compound; symmetry; system; experiment; functional; remark; result
Mn2IrAl; F-43m; -; -; DFT (PBEsol); "doubtful; without LO-TO splitting"; highest-frequency Γ mode without LO–TO splitting 354 cm^-1
In5AlP4Sb2; P3m1; S substituting for Sb (site 1 of 2), 1 in 6; -; DFT (PBEsol); -; computed energy gap between occupied and unoccupied states 0.000 eV
TiMgF6; Fm-3m; In at the Mg position, substitution level 1/4; -; r2SCAN+D3(BJ); -; "total magnetization of the cell 1 Bohr magnetons; maximum site-projected spin moment 0.264 Bohr magnetons"
(10-10) Ru5W surface; P-62m; 8.2-Å-thick slab; -; TM; -; workfunction 4.5 eV
ZrHf4S9Te; P3m1; neutral vacancy on the S sublattice (site 5 of 9), 45-site supercell, all Δμ = 0 relative to the elemental phases; -; r2SCAN+rVV10+SOC; doubtful: it includes the strain energy of another functional's geometry; energy of formation 4.6 eV
Mo4S5Se3; P3m1; neutral antisite Se on the S sublattice (site 1 of 5), 36-site supercell, all Δμ = 0 relative to the elemental phases; -; rev-vdW-DF2; -; energy of formation 0.5 eV
(11-20) AlCu5AgPt surface; R3m; 4.2-Å-thick slab; -; HSE06 hybrid DFT; doubtful; density of electronic states g(E) within roughly 0.2 eV on either side of the Fermi level 0.292 states/eV per atom
CoNi2Al2; I4/mmm; -; -; MACE-MPA-0 (machine-learned potential); -; "elastic stiffness coefficient c44 117.5 GPa; Poisson's ratio (Voigt–Reuss–Hill average) 0.301; longitudinal wave speed cL in a polycrystal 6.350 km s⁻¹; polycrystalline transverse sound velocity 3.390 km s⁻¹; Debye temperature ΘD from the average sound velocity 498.2 K"
(10-10) CoNb surface; P63/mmc; 12.9-Å-thick slab; -; r2SCAN meta-GGA; -; surface energy per unit area 2.8 J/m²
Cu5Pd6Ge; -; thin (010)-oriented layer, thickness t ≈ 13 Å (ordered-cell indices), Ni substitution at the outermost Cu sites; -; DFT (PBEsol); -; "mean distance to the closest neighbouring atom 2.522 Å; thickness t measured between outermost atomic centres 10.53 Å; substituent–host nearest-neighbor distance in the film 2.526 Å"
VTi3C2P2; P3m1; neutral antisite vanadium on the Ti sublattice (site 3 of 3), simulation box of 32 atoms; -; DFT-LDA; -; density of electronic states g(E) within roughly 0.4 eV on either side of the Fermi level 0.466 states/eV per atom
(110) cubic MgO2 surface; -; 3.4-Å-thick slab; -; PET-MAD-S 1.6 (machine-learned potential); -; surface energy per unit area 1.6 J/m²
Ir4As4Te3Se; R3; -; -; DFT (PBEsol); doubtful; electron band mass 0.69 m_e
Hf2S2TeSe; Imm2; -; -; r2SCAN meta-GGA; -; computed bandgap energy 0.0 eV
Ag2ThRb2Se4; C2/m; Sb at the Se position (4-fold site), Sb doping level: 12.5%; -; r2SCAN meta-GGA; -; "unit-cell parameter a 15.95 Å; b-axis length 4.304 Å; unit-cell parameter c 8.339 Å; average bond length at the dopant site (4 nearest neighbors) 2.877 Å; change in cell volume per atom 2.396 %"
(10-10) Ag2Au7 surface; P-31m; 8.6-Å-thick slab; -; r2SCAN meta-GGA; doubtful; density of electronic states g(E) within roughly 0.2 eV on either side of the Fermi level 0.204 states/eV per atom
(10-10) Cu2Ni7 surface; P-62m; 17.6-Å-thick slab; -; HSE06 hybrid DFT; doubtful: it includes the strain energy of another functional's geometry; surface energy per unit area 1.4 J/m²
CrRbSe2; R-3m; neutral Li at an interstitial site, simulation box of 28 atoms; -; LAK; -; "computed largest Eg near the Fermi energy 1.325 eV; computed energy gap between occupied and unoccupied states 0.000 eV"
NiScLaP2; P63mc; -; -; HSE06 hybrid DFT; doubtful: the average over energy may be far from the value at the Fermi level itself, and can even change the other way; density of electronic states g(E) within roughly 0.4 eV on either side of the Fermi level 0.118 states/eV per atom
Ru2WNbO8; Pmmm; neutral vacancy on the O sublattice (next to 2 Ru and 1 W), simulation box of 36 atoms; -; DFT-LDA; -; density of electronic states g(E) within roughly 0.4 eV on either side of the Fermi level 0.604 states/eV per atom
WCo2Al; P4/mmm; (110) surface, 9.6 Å film; -; DFT (PBEsol); -; surface energy per unit area 3.0 J/m²
MnMgCs2F6; P4/mmm; -; -; SevenNet-0+D3(BJ) (machine-learned potential); -; volume 16 Å³ per atom
Mo3W2S10; Cm; 2D sheet, 2-layer slab; -; r2SCAN+D3(BJ); -; cleavage energy Ecl 0.5 J/m²
SnSr2O4; P42/ncm; vanadium at the Sn position, substitution level 1/4; -; HISS; -; "computed energy gap between occupied and unoccupied states 4.333 eV; total magnetization of the cell 1 Bohr magnetons; maximum site-projected spin moment 0.850 Bohr magnetons"
TaNb2Se3; R32; -; -; rVV10; -; density of electronic states g(E) within roughly 0.4 eV on either side of the Fermi level 0.796 states/eV per atom
Cu3PSe4; Pmn21; B substituting for Cu (site 1 of 2), 1 in 12; undoped Cu3PSe4 (Pmn21): band gap = 1.35 eV (optical band gap); HSEsol; -; "computed largest Eg near the Fermi energy 0.500 eV; computed energy gap between occupied and unoccupied states 0.500 eV"
HfSnS3Se; Imm2; (110) surface, 15.6 Å film; -; HSE06 hybrid DFT; -; "mean distance to the closest neighbouring atom 2.500 Å; film thickness (nucleus to nucleus) 14.09 Å; minimum atomic pair distance r_min 2.399 Å"
SnMo2Se6; Cm; neutral antisite Se on the Mo sublattice (site 2 of 2), simulation box of 27 atoms; -; HSE06 hybrid DFT; doubtful: the cells may differ in a second way, such as a distortion that only some of them made, so their differences needn't come from the stated change; density of electronic states g(E) within roughly 0.4 eV on either side of the Fermi level 0.111 states/eV per atom
(10-10) Zn2IrSr surface; P63/mmc; 3.7-Å-thick slab; -; HSE06 hybrid DFT; doubtful: it includes the strain energy of another functional's geometry; surface energy per unit area 1.0 J/m²
(100) SnAuBa surface; Imm2; 7.4-Å-thick slab; -; r2SCAN+SOC; -; computed bandgap energy 0.0 eV
Ni3PtFeMn; P4mm; -; -; DFT (PBEsol); without LO-TO splitting; highest-frequency Γ mode without LO–TO splitting 282 cm^-1
SrP3; C2/m; Pb substituting for P (site 4 of 4), 1 in 24; -; DFT-LDA; -; computed energy gap between occupied and unoccupied states 0.000 eV